We ran r2SCAN on a neutral Ba vacancy in BaCaLa2Rh (P4/mmm) (30-atom cell) and found that its average outward breathing displacement of the defect's nearest neighbours is -0.105 Å and its max. displacement of host atoms is 0.300 Å.

When CuNi5Ge2 (Pbam) is calculated with r2SCAN, the lattice parameter along the a axis is 5.002 Å, the unit-cell parameter b is 9.991 Å and the unit-cell edge length c is 3.585 Å.

When Sc substituting for Ir (13-fold site) in Ir3Si (I4/mcm) (1 in 24) is calculated with TASK, the DOS near EF (about ±0.4 eV) is 0.517 states/eV per atom.

We ran SevenNet-l3i5 (machine-learned potential) on As(Pd) in PdTa (P4/nmm) (1 in every 16 substituted) and found that its energy of substitution is 0.5 eV.

We ran LDA on CaIrGa6 (P4/mmm) and found that its theoretical electronic band gap is 0.0 eV.

When the Ti5Sb (010) surface (Cmmm) (6.5 Å slab) is calculated with HSE06, the theoretical electronic band gap is 0.0 eV.

When Nb(Ru)^{×} (next to 1 Nb, 3 Ta and 4 Ti) in Ru6NbTa2Ti3 (P-3m1) (36-site supercell, all Δμ = 0 relative to the elemental phases) is calculated with rev-vdW-DF2 (remark: doubtful: it includes the strain energy of another functional's geometry), the E_form is 0.0 eV.

We ran PBEsol+DMFT on SnZnMnSe4 (Imma) and found that its maximum PM-phase persistent d-shell moment is 4.460 Bohr magnetons and its largest unscreened (instantaneous) d-shell local moment is 4.506 Bohr magnetons.

When Ni5Ir (Cm) is calculated with PBEsol, the DOS near EF (about ±0.2 eV) is 1.687 states/eV per atom, the degree of spin polarisation around EF is -59.49 %, the shear modulus (VRH average) is 94.41 GPa, the Young's modulus E in the Hill approximation is 251.3 GPa, the maximum local spin moment is 0.769 Bohr magnetons and the isotropic Poisson ratio (VRH) is 0.331.

When Al substituting for Si (site 1 of 3) in Sr2Pt3GaSi4 (C222) (1 in 12) is calculated with PBEsol, the DOS near EF (about ±0.4 eV) is 0.385 states/eV per atom.

When WNbS3Te (Pmm2) is calculated with r²SCAN+rVV10, the DOS near EF (about ±0.4 eV) is 0.388 states/eV per atom.

When H(i)^{×} in SnPd5 (R32) (simulation box of 24 atoms) is calculated with PBEsol, the DOS near EF (about ±0.4 eV) is 0.677 states/eV per atom.

We ran PBEsol on Ge(Si) (site 4 of 6) in Si11C (P-4m2) (1 in every 44 substituted) and found that its DOS near EF (about ±0.4 eV) is 0.078 states/eV per atom.

When the NpOS (100) surface (P4/nmm) (5.6 Å slab) is calculated with PBEsol, the surface energy per unit area is 1.1 J/m².

When the Zn3CoTi4 (110) surface (P4/mmm) (10.7 Å slab) is calculated with SOGGA, the net magnetization is 0.2 μB per atom.

We ran PET-OMat-S (machine-learned potential) on a neutral Ta vacancy (next to 4 Mo, 4 Ta and 6 W) in Ta3W2Mo (Pm) (36-atom cell, from the pure elements) and found that its E_form is 3.7 eV.

When CuC4NH3I (P-1) is calculated with r²SCAN+D3(BJ) (remark: doubtful), the directionally averaged hole effective mass (harmonic mean) is 2.135 mₑ.

We ran HSE06 on H(i)^{×} in Al6CuPd5 (P2/m) (simulation box of 24 atoms) and found that its DOS near EF (about ±0.4 eV) is 0.200 states/eV per atom.

When V(Cs)^{×} (site 2 of 3) in ordered Cs1.5Rb0.5Te (P-4m2) (simulation box of 24 atoms) is calculated with vdW-DF-C09, the total spin magnetic moment of the cell is 0.970 Bohr magnetons and the maximum local spin moment is 0.154 Bohr magnetons.

We ran HISS on N(O) (3-fold site) in H2PbAlO2F3 (P-1) (1 in every 8 substituted) and found that its theoretical largest energy gap near the Fermi level is 4.170 eV, its theoretical gap between the highest occupied and lowest unoccupied levels is 4.170 eV and its total spin magnetic moment of the cell is 1 Bohr magnetons.

When P substituting for C (site 3 of 8) in TaNbC2 (R3m) (4.17% P) is calculated with HSE06, the DOS near EF (about ±0.4 eV) is 0.277 states/eV per atom.

We ran PBEsol on the (11-20) surface of CoPd3 (R-3m) (4.0 Å film) and found that its surface energy per unit area is 2.1 J/m².

When Ta substituting for Ca in CaRh3Sn2 (P6mm) (1 in 6) is calculated with r2SCAN, the energy of substitution is 2.1 eV.

When Ni2CoFe2Mn (P4/mmm) is calculated with MEAM (force field), the incompressibility is 183 GPa.

We ran r2SCAN on Sb(As) in Al3CuAs2Se2 (P-4m2) (1 in every 8 substituted) and found that its lattice parameter along the a axis is 4.001 Å, its unit-cell edge length c is 11.30 Å, its average distance from the dopant site to its 4 nearest neighbors is 2.593 Å and its per-atom volume change ΔV/V0 is 1.711 %.

When Ir(Si) in Si2CN4 (Aea2) (with 12.5% iridium) is calculated with r2SCAN, the total spin magnetic moment of the cell is 1 Bohr magnetons and the maximum local spin moment is 0.398 Bohr magnetons.

When Y2IrNi (P21/m) is calculated with HSE06 (remark: doubtful: it includes the strain energy of another functional's geometry), the formation energy from the elements is -0.7 eV/atom.

When the Nb2ScSi2 (100) surface (P4/mbm) (17.1 Å slab) is calculated with HISS (remark: doubtful: it includes the strain energy of another functional's geometry), the surface energy per unit area is 2.9 J/m².

When a sheet of Bi2Se2Te (R3m) (3 monolayers) is calculated with HISS, the theoretical electronic band gap is 0.5 eV. Measurements on bulk Bi2Se2Te (alloy, R-3m) find a band gap of 0.25 eV (ARPES at 10-80 K).

When Hf(Ta) in CoTa2 (I4/mcm) (1 in every 16 substituted) is calculated with MACE-MPA-0 (machine-learned potential), the energy of substitution is 0.1 eV.

We ran mBEEF on the SnAgBaNaSe4 (100) surface (I-4) (11.1 Å slab) (remark: doubtful: it includes the strain energy of another functional's geometry) and found that its surface energy per unit area is 0.2 J/m².

When a neutral Ta-on-Pt antisite in TaFePt2 (I4/mmm) (36-atom cell) is calculated with PBEsol, the DOS near EF (about ±0.4 eV) is 0.685 states/eV per atom, the degree of spin polarisation around EF is -31.66 %, the total spin magnetic moment of the cell is 17.25 Bohr magnetons and the maximum local spin moment is 2.268 Bohr magnetons.